First-principles data

revPBE predicts that delta-NaAsSe<sub>2</sub> has a unit-cell edge length a of 6.031 angstrom, a cell length b of 26.074 angstrom and a cell length c of 12.484 angstrom. Experimentally, NaAsSe2 (Pbca) has a = 5.83, b = 24.27, c = 11.82 Å (diffraction, on the paper's own axes).
DFT (PBEsol) gives CsSmGeSe4 [P212121] a unit-cell edge length a of 6.711 angstrom, a cell length b of 7.019 angstrom and a cell length c of 18.263 angstrom. When it is measured, a = 6.707, b = 7.067, c = 18.334 Å (298 K, diffraction, on the paper's own axes).
optB88-vdW gives orthorhombic BeBr<sub>2</sub> [Ibam] a unit-cell edge length a of 5.484 angstrom, a cell length b of 10.370 angstrom and a cell length c of 5.559 angstrom. Experimentally, it has a = 5.569, b = 10.405, c = 5.543 Å (diffraction, on the paper's own axes).
RPBE predicts that antifluorite Be<sub>2</sub>C has a unit-cell edge length a of 4.359 angstrom. In the lab, it shows a = 4.33 Å (CaF2 type).
rev-vdW-DF2 predicts that orthorhombic CsSc(SeO<sub>3</sub>)<sub>2</sub> [Pnma] has a unit-cell edge length a of 17.562 angstrom, a cell length b of 5.658 angstrom and a cell length c of 6.901 angstrom. In the lab, it shows a = 17.48, b = 5.604, c = 6.992 Å (298 K, diffraction, on the paper's own axes).
hybrid DFT (HSE06) gives ZnAl<sub>2</sub>O<sub>4</sub> spinel a unit-cell edge length a of 8.081 angstrom. In the lab, it shows a = 8.08 Å (spinel).
PBE+D3 gives alpha-Sm [R-3m] a unit-cell edge length a of 3.597 angstrom and a cell length c of 25.912 angstrom. In experiments on Sm (R-3m), a = 3.621, c = 26.25 Å (9R, hexagonal axes).
rVV10 gives rocksalt HfN [Fm-3m] a unit-cell edge length a of 4.581 angstrom. As measured, HfN (Fm-3m) has a = 4.52 Å (experimental value quoted from Structure Reports).
PBE+D3 predicts that monoclinic AuSe [C2/m] has a unit-cell edge length a of 7.800 angstrom, a cell length b of 3.743 angstrom, a cell length c of 6.477 angstrom and a unit cell parameter beta of 108.94 °. Experiment gives it a = 8.355, b = 3.663, c = 6.262 Å (X-ray diffraction, on the paper's own axes).
BLYP gives monoclinic Ca<sub>4</sub>PrO(BO<sub>3</sub>)<sub>3</sub> [Cm] a unit-cell edge length a of 8.271 angstrom, a cell length b of 16.330 angstrom, a cell length c of 3.669 angstrom and a unit cell parameter beta of 101.38 °. When it is measured, a = 8.135, b = 16.067, c = 3.602 Å (295 K, powder XRD, on the paper's own axes).
AM05 predicts that plattnerite (PbO<sub>2</sub>) has a unit-cell edge length a of 5.024 angstrom and a cell length c of 3.403 angstrom. Measurements on it find a = 4.941, c = 3.374 Å (plattnerite).
HSE06+D3 gives demicheleite-(Cl) (BiSCl) [Pnma] a unit-cell edge length a of 7.673 angstrom, a cell length b of 3.953 angstrom and a cell length c of 9.676 angstrom. Experiment gives it a = 7.7, b = 4, c = 9.87 Å (diffraction, on the paper's own axes).